{"formula": "BaCa2CdSi2O8", "sg": "P-3m1", "xc": "PBEsol", "calculated band gap Eg [eV]": 4.0}
{"formula": "RhTeCl", "sg": "C2/m", "xc": "GW (G₀W₀@HSE06)", "calculated direct gap Eg,dir [eV]": 1.853, "measured": "band gap 0.7 eV (295 K, transmission EELS excitation onset)"}
{"formula": "CaSbO3", "sg": "R-3", "case": "shear strain of +4.5% between the [11-20] and [0001] directions", "xc": "mBEEF", "absorption edge at α = 10 μm⁻¹ [eV]": 2.382, "reflectivity at 589 nm [%]": 22.07, "589 nm refractive index": 2.771, "extinction coefficient at 589 nm": 0.035, "193 nm refractive index": 2.006, "extinction coefficient at 193 nm": 1.107}
{"formula": "AlVO4", "sg": "Cmcm", "xc": "HSE06", "electron effective mass [mₑ]": 2.07}